First-principles data

crystal, space group, case, expt., theory, remark, result
delta′-NbN, P63/mmc, +2.4% uniaxial strain along [0001], -, DFT (r2SCAN), without LO-TO splitting, maximum zone-center phonon frequency (no LO-TO splitting) 640 cm-1
MnRu3Pt2Pd2, Pmmm, -, -, DFT (PBEsol), not the ground state, atomic volume 13.8 A^3/atom
SrCaZr2O6, #123, -, -, optB88-vdW, doubtful, hole effective mass (harmonic mean over directions) 1.297 mₑ
GaAl3N4, #156, -0.5% equibiaxial strain in (0001), -, DFT (PBE), -, E_strain 0.793 meV/atom; mean in-plane stress σ∥ (positive = tensile) -2.208 GPa
monoclinic aluminum orthoniobate, #12, +4.5% equibiaxial strain in (100), -, DFT (PBE), -, distance from Al to its farthest first-shell neighbor 2.048 Å; (100) out-of-plane strain -3.365 %
AgCu2In, #216, -, -, DFT (PBEsol), -, formation enthalpy 0.05 eV per atom
Tl2Zn3N2Te, P6/mmm, -, -, MACE-MPA-0 (machine-learned potential), without LO-TO splitting, maximum zone-center phonon frequency (no LO-TO splitting) 789 cm-1
CdMnS2, #8, uniaxial strain ε = +0.8% along [100], -, PET-OMat-S+D3(BJ) (machine-learned potential), -, E_strain 0.184 meV/atom; σ_uniaxial (tensile > 0) 0.329 GPa
W2Mo2Se3Te5, #6, sheared by +1.12% between the [100] and [010] axes, -, rev-vdW-DF2, -, electronic DOS in a window of about ±0.4 eV centered on the Fermi energy 0.304 states/eV per atom
SnIn2, #225, -, -, BLYP+SOC, -, atomic volume 35.2 A^3/atom
Bi2Te3 (dibismuth tritelluride), -, nanosheet, -, DFT (PBEsol), -, mean 2D Young's modulus 25.79 N/m
CdHgZnTe3, #156, -, -, PET-MAD-S 1.6 (machine-learned potential), -, modulus of rigidity (Hill average) 16.25 GPa; VRH-averaged elastic modulus E 43.08 GPa; elastic constant C11 65.38 GPa; elastic constant C12 29.39 GPa; elastic constant C13 26.28 GPa; elastic constant C33 74.89 GPa
Ba2O3, I41md, -, -, PBE+D3, -, me* 1.43 mₑ
Si2CGe, #160, +4.5% equibiaxial strain in (0001), -, DFT (PBE), -, (0001) out-of-plane strain -1.430 %
Zr3Ta2Si3, #193, -, -, DFT (PBE), -, atomic volume 17.9 A^3/atom
Cu2TlTe2, #139, +1% equibiaxial strain in (001), -, PET-MAD-S 1.6 (machine-learned potential), -, E_strain 0.703 meV/atom; mean in-plane stress σ∥ (positive = tensile) 0.449 GPa
PbSi3Ge4, #25, -, -, PET-OMAD-S (machine-learned potential), -, B0 64 GPa
Ni2GeSi, #26, -, -, DFT (r2SCAN), -, atomic volume 12.6 A^3/atom
Cd3S2Te, #156, "(0001) biaxial strain, ε∥ = -3%, ε⊥ = 0", -, hybrid DFT (HSE06), -, calculated band-gap energy 0.52 eV
ScInAl2N4, P3m1, -, -, DFT (PBE), -, Debye temperature from elastic wave velocities 571.3 K
Fe3Co2Pd, #123, -, -, DFT (r2SCAN), -, electronic DOS in a window of about ±0.2 eV centered on the Fermi energy 0.435 states/eV per atom; spin polarization P close to the Fermi level -45.32 %; max. atomic spin moment ms 3.184 μ_B
W3Re, #10, -, "W0.75Re0.25 (alloy, A2 (bcc), Im-3m): Debye temperature = 351 K (calorimetric, low-temperature limit)", PET-MAD-S 1.6 (machine-learned potential), -, modulus of rigidity (Hill average) 109.9 GPa; VRH-averaged elastic modulus E 286.6 GPa; ν_VRH 0.304; polycrystalline longitudinal sound velocity 4.458 km s⁻¹; transverse wave speed cT in a polycrystalline solid 2.366 km s⁻¹; Debye temperature from elastic wave velocities 315.1 K
RuCoIrPtSi8, Pmm2, -, -, DFT (PBEsol), -, crystal density 7.365 g/cm³; mean NN distance 2.359 Å; lattice constant a 3.857 Å; unit-cell parameter b 5.931 Å; lattice parameter c 7.609 Å; mean distance between the platinum site and the 8 closest atoms 2.506 Å
TiWCo4, #216, +0.75% equibiaxial strain in (111), -, DFT (PBE), -, atomic volume 12.2 A^3/atom
GaBAsP, R3m, +1.5% uniaxial strain along [1-100], -, DFT (r2SCAN), -, calculated band-gap energy 0.89 eV
ZrGeO4, Pmn21, +3% biaxial strain in the (100) plane, unstrained ZrGeO4 (I41/a): volume = 10.41 Å³/atom (diffraction), PET-OMAD-S (machine-learned potential), -, atomic volume 11.5 A^3/atom
ScPb2SbO6, Fm-3m, +4.5% biaxial strain in the (001) plane, -, hybrid DFT (HSE06), -, calculated band-gap energy 3.26 eV
Ga6P5As, #156, -, -, GFN1-xTB (tight binding), -, atomic volume 22.7 A^3/atom
InGaAl2O6, R3, -2.4% biaxial strain in the (0001) plane, -, MACE-MPA-0 (machine-learned potential), -, E_strain 16.91 meV/atom; mean in-plane stress σ∥ (positive = tensile) -11.74 GPa
Li2TaNbO6, #38, -1.5% equibiaxial strain in (100), -, DFT (PBEsol), -, distance from Nb to its farthest first-shell neighbor 1.976 Å; (100) out-of-plane strain 0.791 %
ideal beta-cristobalite germanium(IV) oxide, #227, at 1.5 gigapascals, GeO2 (P42/mnm) at ambient pressure: volume = 9.23 Å³/atom (diffraction), DFT (PBE), -, atomic volume 21.0 A^3/atom
Ni4GeSi3, #6, -, -, revPBE, -, atomic volume 12.8 A^3/atom